Computed values

When ZnLi$_{2}$SiSe$_{2}$S$_{2}$ (C2) is calculated with DFT-PBEsol (remark: doubtful), the lattice parameter a is 8.028 Å and the average nearest-neighbor distance at the 4-coordinate Li site is 2.482 Å.
Experiment gives ScVO4 (I41/amd) at ambient pressure a = 6.779, c = 6.132 Å (powder X-ray diffraction) and a density of 3600 kg/m³. We ran hybrid DFT (HSE06) on zircon-type scandium vanadate (I4$_{1}$/amd) (at 6 GPa) and found that its lattice parameter a is 6.690 Å, its lattice constant c is 6.045 Å, its crystal density is 3.925 g/cm^3, its average nearest-neighbor distance is 1.751 Å, its smallest first-neighbour distance of scandium is 2.098 Å and its maximum distance from Sc to its first-shell neighbors is 2.337 Å.
We ran DFT-PBEsol on SrCu2O3 (Pmmn) and found that its lattice parameter a is 3.911 Å, its cell length b is 11.42 Å, its lattice constant c is 3.494 Å, its crystal density is 5.590 g/cm^3, its average nearest-neighbor distance is 2.006 Å and its smallest first-neighbour distance of strontium is 2.611 Å.
When RaPdCl6 (R-3m) is calculated with DFT (r2SCAN), the lattice parameter a is 9.499 Å, the lattice constant c is 8.176 Å, the crystal density is 4.250 g/cm^3 and the average nearest-neighbor distance is 2.455 Å.
In experiments on CsGeCl3 (hexagonal), the density is 3.15 g/cm³ (298 K). We ran hybrid DFT (HSE06) on rhombohedral caesium germanium chloride and found that its lattice parameter a is 7.775 Å, its lattice constant c is 9.667 Å, its crystal density is 3.070 g/cm^3 and its average nearest-neighbor distance is 2.672 Å.
We ran hybrid DFT (HSE06) on YAcNa$_{2}$S$_{4}$ (P2/m) (at 6 GPa) and found that its lattice parameter a is 6.680 Å, its cell length b is 4.053 Å, its lattice constant c is 7.058 Å, its crystal density is 4.548 g/cm^3, its average nearest-neighbor distance is 2.770 Å and its smallest first-neighbour distance of yttrium is 2.711 Å.
When Li$_{7}$O$_{2}$Cl$_{3}$ (I4/mmm) (at 3 GPa) is calculated with DFT (r2SCAN), the lattice parameter a is 3.758 Å, the lattice constant c is 20.05 Å, the crystal density is 2.192 g/cm^3, the average nearest-neighbor distance is 2.037 Å, the smallest first-neighbour distance of oxygen is 1.872 Å and the maximum distance from O to its first-shell neighbors is 1.903 Å.
We ran DFT (r2SCAN) on CdCa$_{2}$O$_{3}$ (Immm) and found that its lattice parameter a is 3.388 Å, its cell length b is 4.783 Å, its lattice constant c is 10.07 Å, its crystal density is 4.894 g/cm^3 and its average nearest-neighbor distance is 2.381 Å.
When SnGe$_{3}$S$_{2}$Se$_{2}$ (R3m) (at 1.5 GPa) is calculated with DFT-PBEsol, the lattice parameter a is 3.879 Å, the lattice constant c is 38.81 Å, the crystal density is 5.503 g/cm^3, the average nearest-neighbor distance is 2.665 Å, the smallest first-neighbour distance of tin is 2.729 Å and the maximum distance from Sn to its first-shell neighbors is 2.729 Å.
We ran DFT (r2SCAN) on Ga$_{2}$ZnMgBa (I$\bar{4}$m2) (+1% uniaxial strain parallel to [110]) and found that its lattice parameter a is 4.598 Å, its lattice constant c is 11.28 Å, its crystal density is 5.106 g/cm^3, its average nearest-neighbor distance is 2.845 Å, its smallest first-neighbour distance of gallium is 2.618 Å and its maximum distance from Ga to its first-shell neighbors is 2.751 Å.
When Ni$_{2}$LaMgAs$_{2}$ (P$\bar{3}$m1) is calculated with DFT (r2SCAN), the lattice parameter a is 4.125 Å, the lattice constant c is 7.053 Å, the crystal density is 6.877 g/cm^3 and the average nearest-neighbor distance is 2.566 Å.
When ordered Sc$_{0.8}$In$_{0.2}$N (Immm) is calculated with hybrid DFT (HSE06), the lattice parameter a is 3.202 Å, the cell length b is 4.522 Å, the lattice constant c is 15.95 Å, the crystal density is 5.243 g/cm^3, the average nearest-neighbor distance is 2.231 Å and the average distance from Sc to its 6 nearest neighbors is 2.251 Å.
Measurements on BN (P63mc) find a = 2.553, c = 4.228 Å (wurtzite, XRD) and a density of 3.48 g/cm³ (wurtzite, 300 K). When wurtzite boron nitride is calculated with DFT (r2SCAN), the lattice parameter a is 2.544 Å, the lattice constant c is 4.208 Å, the crystal density is 3.495 g/cm^3, the average nearest-neighbor distance is 1.561 Å, the smallest first-neighbour distance of nitrogen is 1.561 Å and the maximum distance from N to its first-shell neighbors is 1.576 Å.
When Ge$_{2}$SiN$_{4}$ (Fd$\bar{3}$m) is calculated with DFT (r2SCAN), the lattice parameter a is 8.056 Å, the crystal density is 5.827 g/cm^3, the average nearest-neighbor distance is 1.849 Å, the smallest first-neighbour distance of germanium is 1.985 Å and the maximum distance from Ge to its first-shell neighbors is 1.985 Å.
Measurements on SnRh2V (I4/mmm) find a = 4.062, c = 7.291 Å (diffraction). When SnRh$_{2}$V (I4/mmm) is calculated with DFT (r2SCAN), the lattice parameter a is 4.110 Å, the lattice constant c is 7.193 Å, the crystal density is 10.26 g/cm^3, the average nearest-neighbor distance is 2.731 Å and the average distance from V to its 12 nearest neighbors is 2.789 Å.
We ran DFT (r2SCAN) on Al$_{2}$NP (Cm) (-1% uniaxial strain parallel to [100]) and found that its lattice parameter a is 11.31 Å, its cell length b is 3.461 Å, its lattice constant c is 6.069 Å, its crystal density is 2.816 g/cm^3, its average nearest-neighbor distance is 2.015 Å and its smallest first-neighbour distance of phosphorus is 2.291 Å.